Simulation summary

| Compound | Space group | Case | Theory | Result | experimental value |
|---|---|---|---|---|---|
| GeSi14C | P3m1, #156 | Ga-on-Ge substitution (Ga_Ge), 1-in-4 replacement | PBEsol | unit-cell parameter a 3.744 Å; c 24.97 Å; average nearest-neighbor distance at the 4-coordinate dopant site 2.344 Å; change in cell volume per atom -0.065 % | - |
| TaVC | P3m1, #156 | - | PBE | unit-cell parameter a 3.023 Å; c 4.740 Å | - |
| TaWS2Se2 | P3m1, #156 | As-on-S substitution (As_S) (next to 3 W), 25% As doping, -2.4% biaxial strain in the (0001) plane | PBE+D3(BJ) | unit-cell parameter a 3.211 Å; c 12.49 Å; average nearest-neighbor distance at the 3-coordinate dopant site 2.609 Å; change in cell volume per atom 0.423 % | - |
| α-Ti | P63/mmc | Zr substituting for Ti, 1 in 36 | PBEsol | unit-cell parameter a 2.908 Å; c 4.612 Å; average nearest-neighbor distance at the 12-coordinate dopant site 2.927 Å; change in cell volume per atom 0.971 % | - |
| ScTaC2 | R-3m, #166 | - | PBEsol | unit-cell parameter a 3.171 Å; c 15.77 Å; ρ_calc 9.067 g cm⁻³; mean nearest-neighbour (NN) spacing 2.233 Å; min. internuclear distance 2.212 Å | - |
| Y2Sc2InN5 | I4/mmm | - | PBEsol | unit-cell parameter a 3.325 Å; c 23.19 Å | - |
| TaW | P2/m, #10 | - | r2SCAN | unit-cell parameter a 2.814 Å; unit-cell parameter b 4.565 Å; c 10.50 Å; ρ_calc 18.02 g cm⁻³; mean nearest-neighbour (NN) spacing 2.750 Å; angle β between the conventional lattice vectors a and c 94.60 deg | - |
| hexagonal graphite (C) | - | - | rVV10 | unit-cell parameter a 2.470 Å; ρ_calc 2.232 g cm⁻³; mean nearest-neighbour (NN) spacing 1.426 Å; mean interlayer spacing ⟨d⟩ 3.382 Å | a = 2.46, c = 6.708 Å (2H graphite), density 2.26 g/cm³ (hex) |
| wurtzite BP | - | Fe-on-B substitution (Fe_B), 1-in-18 replacement | PBE | unit-cell parameter a 3.213 Å; c 5.362 Å; average nearest-neighbor distance at the 4-coordinate dopant site 2.120 Å; change in cell volume per atom 2.021 % | - |
| In6P5Sb | Pm, #6 | Hg-on-In substitution (Hg_In) (site 6 of 6), 1-in-12 replacement | PBE | unit-cell parameter a 7.467 Å; unit-cell parameter b 4.228 Å; c 10.58 Å; average nearest-neighbor distance at the 4-coordinate dopant site 2.589 Å; change in cell volume per atom -0.575 % | - |
| cubic BaZrO3 | Pm-3m, #221 | - | PBE | unit-cell parameter a 4.231 Å | a = 4.193 Å (cubic perovskite) |
| B27 TiSi | - | - | PBEsol | unit-cell parameter a 6.451 Å; unit-cell parameter b 3.622 Å; c 4.963 Å; ρ_calc 4.351 g cm⁻³; mean nearest-neighbour (NN) spacing 2.467 Å; min. internuclear distance 2.390 Å | a = 6.55, b = 3.64, c = 4.99 Å (published cell of synthetic TiSi, on the paper's own axes), density 4.34 g/cm³ (FeB type) |
| ZrTa5C6 | P-3m1 | Sc substituting for Ta (site 3 of 3), 6.67% Sc | r2SCAN | unit-cell parameter a 3.188 Å; c 15.63 Å; average nearest-neighbor distance at the 6-coordinate dopant site 2.277 Å; change in cell volume per atom 0.372 % | - |
| In2S3 | R-3m, #166 | - | r²SCAN+D3(BJ) | unit-cell parameter a 3.800 Å; c 26.86 Å; ρ_calc 4.832 g cm⁻³; mean nearest-neighbour (NN) spacing 2.572 Å; mean interlayer spacing ⟨d⟩ 8.952 Å | In2S3 (I41/amd): density 4.63 g/cm³ |
| H-LaBO3 | P21/m | - | PBE | unit-cell parameter a 4.201 Å; unit-cell parameter b 5.122 Å; c 6.436 Å; ρ_calc 5.000 g cm⁻³; mean nearest-neighbour (NN) spacing 1.585 Å; angle β between the conventional lattice vectors a and c 108.5 deg | a = 6.348, b = 5.084, c = 4.186 Å (diffraction, on the paper's own axes), density 5.06 g/cm³ (high-temperature monoclinic, directly measured density) |
| GeSb2Te4 | - | Si-on-Sb substitution (Si_Sb) (site 1 of 2) in a sheet, 1-in-8 replacement | PBEsol | unit-cell parameter a 4.154 Å; thickness d from the bottommost to the topmost atom 11.00 Å; average nearest-neighbor distance at the 6-coordinate dopant site 2.905 Å; per-atom area change ΔA/A0 -1.701 % | - |